Computed values

| Crystal | Space group | System | Method | Remark | Result | observed |
|---|---|---|---|---|---|---|
| α-BeCl2 | - | - | HSE06+D3 | - | calculated band gap Eg 7.88 eV | - |
| γ-Si3N4 | Fd-3m | - | HSEsol | - | average volume per atom 8.1 Å³ per atom | Si3N4 (P63/m): volume 10.42 Å³/atom (diffraction) |
| MnBr2 | P-3m1 | - | PBE+D3 | D3 may have made this false | formation enthalpy -0.83 eV/atom | formation enthalpy -384.9 kJ/mol (hexagonal, 298 K) |
| normal spinel Al2MgO4 | - | - | HSE06 | the highest of several | longitudinal-optical (LO) phonon frequency at the Brillouin zone center 859 cm^-1 | - |
| AlTa2C MAX phase | - | - | rVV10 | - | single-crystal elastic constant C33 324 GPa; single-crystal elastic constant C44 150 GPa; single-crystal elastic constant C66 106 GPa | - |
| ZnMn2As2 | P-3m1 | - | r2SCAN0 | - | calculated direct band gap 2.25 eV | - |
| Tm2S3 | Ia-3 | - | r2SCANh | 4f levels left out | calculated band gap Eg 3.22 eV | Tm2S3 (cubic): band gap 2.43 eV |
| zinc-blende HgSe | F-43m | - | r2SCAN+D4 | - | longitudinal sound velocity 2.96 km s⁻¹; transverse sound velocity vt 1.29 km s⁻¹; θ_Debye 139 K | Debye temperature 151 K (from elastic constants, 10 MHz pulse-echo elastic constants) |
| CaMgSi | Pnma | - | B3LYP | - | calculated direct band gap 0.92 eV | band gap 0.26 eV (photoemission) |
| La5Ge3 | P6_3/mcm | - | PBE | - | formation enthalpy -0.70 eV/atom | - |
| spinel Sn3N4 | - | - | r2SCAN+rVV10, corrected for spin-orbit coupling | - | formation enthalpy -0.01 eV/atom | - |
| CaGeO3 perovskite | Pnma | - | vdW-DF-cx | - | single-crystal elastic constant C33 312 GPa; single-crystal elastic constant C44 119 GPa; single-crystal elastic constant C66 137 GPa | - |
| LiGaS2 | Pna21 | - | r2SCANh | - | formation enthalpy -1.22 eV/atom | - |
| Pd2ZrSn | Fm-3m | - | PBEsol | - | formation enthalpy -0.77 eV/atom | - |
| cubic perovskite CaCsCl3 | - | - | r2SCAN+rVV10 | - | a-axis lattice constant 5.367 Å | a = 5.399 Å (cubic perovskite, 260 K, neutron powder diffraction) |
| layered perovskite Ti2La2O7 | P2_1 | - | r²SCAN | - | formation enthalpy -3.64 eV/atom | - |
| NaLiHSiB3O8 | P21/c | - | LDA | - | B0 62 GPa | - |
| Cr2ZnSe4 | Fd-3m | - | r2SCAN+D3 | D3 may have made this false | a-axis lattice constant 10.468 Å | a = 10.44 Å (spinel) |
| Zn2Ca | Imma | - | optB88-vdW | - | formation enthalpy -0.38 eV/atom | formation enthalpy -22.5 kcal/mol (298 K) |
| Ti2GeC MAX phase | P63/mmc | - | HSE06+D3 | - | a-axis lattice constant 3.010 Å; lattice constant c 12.765 Å | a = 3.07, c = 12.93 Å (MAX phase) |
| rutile (TiO2) | - | r2SCAN-optimized structure | CAM-B3LYP | - | calculated band gap Eg 6.50 eV | band gap 3.03 eV (rutile, bulk) |
| Al20Ti2La | Fd-3m | - | AM05 | - | average volume per atom 17.0 Å³ per atom | volume 17.52 Å³/atom (298 K, diffraction) |
| cubic perovskite MnTlCl3 | Pm-3m | - | r2SCAN+D3 | D3 may have made this false | calculated band gap Eg 3.68 eV | - |
| rock-salt YS | Fm-3m | - | vdW-DF2 | - | isotropic shear modulus 36.7 GPa; aggregate Young's modulus 96.0 GPa; aggregate Poisson's ratio 0.306; single-crystal elastic constant C11 194 GPa; single-crystal elastic constant C12 26.7 GPa; single-crystal elastic constant C13 26.7 GPa | shear modulus 48.9 GPa (from the elastic constants, on a single crystal), Young's modulus 125.5 GPa (single crystal, isotropic average of ultrasonic single-crystal elastic constants), Poisson's ratio 0.284 (NaCl type, polycrystal), C11 250 GPa, C12 20 GPa |
| AuGa2 | Fm-3m | - | OFR2 | - | formation enthalpy -0.23 eV/atom | - |
| CrSc3O6 | R-3 | - | PBE | - | site-resolved spin magnetic moment of Cr 2.38 μB | - |
| delta-Ni2Si | - | - | optB88-vdW | - | formation enthalpy -0.47 eV/atom | formation enthalpy -33.5 kcal/mol (298 K, listed as formation energy) |
| Ga3Rh | P4_2/mnm | - | HSE06 | - | a-axis lattice constant 6.483 Å; lattice constant c 6.577 Å | a = 6.481, c = 6.527 Å (powder XRD) |
| Mg3SrSiN4 | I4_1/a | - | PBE0 | - | calculated direct band gap 4.86 eV | - |
| rhombohedral Zn2GeO4 | - | - | r2SCAN0 | - | calculated band gap Eg 5.25 eV | band gap 4.68 eV |
| rock-salt AgF | Fm-3m | - | vdW-DF-cx | - | TO phonon wavenumber at the Brillouin zone centre 191 cm^-1 | zone-centre TO phonon 5.1 THz (NaCl structure) |
| B2 TlBr | - | - | HSE06+D3 | without LO-TO splitting | highest Γ-point phonon frequency 44 cm^-1 | zone-centre TO phonon 43 cm⁻¹ (table mostly at 300 K) |